AlGaInP3 (space group P3m1), under biaxial strain of +3% in the (0001) plane / PET-OMat-S (machine-learned potential) / E_strained − E_unstrained: 18.52 meV/atom / mean in-plane normal stress in the tension-positive convention: 4.194 GPa
PdAu3 (space group I4/mmm), -0.75% uniaxial strain along [001] / PET-OMat-S (machine-learned potential) / E_strained − E_unstrained: 0.092 meV/atom / applied uniaxial stress (σ > 0 for tension): -0.227 GPa
BeSc2P2Te (space group P-6m2) / DFT-PBE / calculated direct band gap: 1.298 eV
ordered GaP0.25As0.75 (space group R3m), under biaxial strain of +0.5% in the (0001) plane / DFT-PBE / calculated direct band gap: 0.373 eV [experiment: GaP0.25As0.75 (alloy, F-43m): band gap 1.72 eV (film, photoluminescence)]
CdHg4Se6Zn (space group Cm) / HSE03 / calculated direct band gap: 0.313 eV
GeSe, sheet, +1.5% uniaxial strain along a shortest lattice vector / DFT-PBE / lowest optical phonon frequency at Γ (imaginary shown as negative): 71.40 cm⁻¹
TiCo4Al (space group F-43m) / EAM (force field) / lowest optical phonon frequency at Γ (imaginary shown as negative): 45.00 cm⁻¹
B20 CoSi / PET-OMAD-S (machine-learned potential) / lowest optical phonon frequency at Γ (imaginary shown as negative): 184.7 cm⁻¹
ordered Sc0.5In0.5N (space group Pmn21), uniaxially strained by +2.4% along [001] / B3PW91 / calculated band gap Eg: 2.78 eV
ordered Ge0.5Si0.5O2 (space group C2221) / DFT-PBE (remark: doubtful: it includes the strain energy of another functional's geometry) / formation enthalpy: -2.09 eV per atom
Ge2VZr (space group Cmmm), P = 5 GPa / DFT-r2SCAN / average volume per atom: 16.0 Å³ per atom
MoCu5 (space group R-3c) / MACE-MPA-0 (machine-learned potential) / lowest optical phonon frequency at Γ (imaginary shown as negative): 66.12 cm⁻¹
Ge2O5Y2 (space group P-3m1), in the Sc2Ge2O5 lattice / rVV10 / calculated band gap Eg: 1.11 eV
ordered Hf0.125Zr0.75Ti0.125N (space group P2/m) / DFT-PBE / calculated band gap Eg: 0.00 eV
AlN2OTa (space group C2/m) / MACE-MPA-0 (machine-learned potential) / average volume per atom: 12.0 Å³ per atom
α-HNaO (space group Cmcm) / PBEsol+D3 / average volume per atom: 9.8 Å³ per atom [experiment: HNaO (P21/m): volume 10.98 Å³/atom (diffraction)]
Ca2OsH6 (space group Fm-3m), +2% biaxial strain in the (110) plane / DFT-PBEsol / E_strained − E_unstrained: 2.509 meV/atom / mean in-plane normal stress in the tension-positive convention: 2.544 GPa
In3Al (space group P4/mmm) / WC / density of states N(E) averaged over approximately EF ± 0.2 eV: 0.474 states/eV per atom / average vF: 10.34 10⁵ m/s
ferroelectric LiNbO3 (space group R3c), +1.5% biaxial strain in the (0001) plane / DFT (LDA) / E_strained − E_unstrained: 2.879 meV/atom / mean in-plane normal stress in the tension-positive convention: 3.362 GPa
Fe10Re2Sm (space group Immm) / DFT-PBE / a-axis lattice constant: 4.687 Å / b-axis lattice constant: 8.495 Å / c-axis lattice parameter: 8.677 Å
AsGa2N (space group P-4m2) / DFT-PBEsol / average volume per atom: 16.4 Å³ per atom
monoclinic InSe, P = 1.5 GPa / PBE+D3(BJ) / average volume per atom: 24.6 Å³ per atom
ordered MoS1.5Se0.5 (space group P-6m2), P-6m2-type order, 20% pairs of dissimilar atoms / PBE+D3(BJ) / formation enthalpy: -0.93 eV per atom
Hf3S5Se, ultrathin sheet / DFT-PBEsol / a-axis lattice constant: 6.250 Å / average nearest-neighbor distance: 2.539 Å / vertical height h between the lowest and highest atoms: 3.059 Å
CoSi2 (space group P6/mmm), P = 4 GPa / GFN1-xTB (tight binding) / average volume per atom: 12.9 Å³ per atom [experiment: CoSi2 (Fm-3m) at ambient pressure: volume 12.87 Å³/atom (diffraction)]
Pb2Ti2P3F3 (space group Pmmm) / DFT (LDA) / formation enthalpy: -1.51 eV per atom
ordered Zr0.25Hf0.75O2 (space group C2/m), P = 6 GPa / DFT (LDA) / hole effective mass mh* harmonically averaged over directions: 1.855 m0
gamma′-GaNi3 / DFT-PBE / density of states N(E) averaged over approximately EF ± 0.2 eV: 0.911 states/eV per atom / average vF: 2.362 10⁵ m/s / near-EF spin polarization: -48.79 % / largest local spin magnetic moment μ_spin: 0.278 μ_B / direction-averaged Drude plasma frequency: 4.226 eV / product of resistivity and electron mean free path, averaged over directions: 9.914 10⁻¹⁶ Ω m²
Li4O4Ti (space group Cmcm), uniaxially strained by -0.5% along [001] / DFT-PBE / average volume per atom: 10.1 Å³ per atom
ordered Mg0.25Cd0.25Zn0.5O (space group P3m1) / MACE-MPA-0 (machine-learned potential) / B0: 109 GPa
Co3GeSi2 (space group Cmmm), under biaxial strain of -2% in the (010) plane / vdW-DF / density of states N(E) averaged over approximately EF ± 0.2 eV: 0.813 states/eV per atom / near-EF spin polarization: -29.18 % / largest local spin magnetic moment μ_spin: 0.364 μ_B
Be3Co4Mn5O16 (space group C2) / DFT-r2SCAN / largest local spin magnetic moment μ_spin: 4.420 μ_B